Calculated properties

compound	symmetry	system	functional	remark	result	measured
In$_{2}$GeSiO$_{7}$	Cm, no. 8	+2.4% equibiaxial strain in (001)	SevenNet-l3i5 (machine-learned potential)	-	elastic strain energy 7.251 meV atom⁻¹; mean in-plane stress (negative in compression) 3.752 GPa	-
PbTe	-	sheet	r2SCAN	-	calculated minimum direct band gap 1.558 eV	-
TiO$_{2}$	P3$_{1}$21, no. 152	+0.5% strain applied along the [11$\bar{2}$0] axis	PBE0	-	calculated minimum direct band gap 5.923 eV	unstrained TiO2 (anatase, I41/amd): smallest direct gap 3.5 eV
Ni$_{4}$Ag$_{3}$In$_{3}$	P2/m, no. 10	-	PBE	-	DOS near E$_{F}$ (about ±0.2 eV) 0.598 states/eV per atom	-
InGa$_{2}$N$_{3}$	I$\bar{4}$m2, no. 119	-	PBE	-	average volume per atom 13.3 Å³ per atom	-
SrHfO3	R3m	at 10 GPa	PBEsol	doubtful	lowest ω$_{opt}$(Γ) (< 0 if imaginary) -28.25 cm⁻¹	-
CrW$_{3}$N$_{4}$	R$\bar{3}$m, no. 166	-	MACE-MPA-0 (machine-learned potential)	doubtful: it relaxed to a cell whose proportions differ from the given one's by over 8%	lowest ω$_{opt}$(Γ) (< 0 if imaginary) -154.4 cm⁻¹	-
Ni$_{2}$AgCuAl$_{2}$	Amm2, no. 38	-	MACE-MPA-0 (machine-learned potential)	-	average volume per atom 15.7 Å³ per atom	-
GeBi$_{2}$SeTe$_{3}$	Imm2, no. 44	-	HSE06	-	calculated minimum direct band gap 0.267 eV	-
Ga$_{5}$P$_{2}$As$_{3}$	R3m, no. 160	-4.5% equibiaxial strain in (0001)	r2SCAN+rVV10	-	calculated energy gap 0.87 eV	unstrained GaAs0.6P0.4 (alloy, F-43m): band gap 1.91 eV (300 K)
ScFeAl$_{2}$O$_{6}$	P$\bar{3}$m1, no. 164	-	PET-OMat-S (machine-learned potential)	not the ground state	incompressibility 193 GPa	-
Ti$_{3}$Co$_{3}$Ge$_{2}$Si	P$\bar{6}$, no. 174	-	SevenNet-l3i5 (machine-learned potential)	-	enthalpy of formation -0.70 eV per atom	-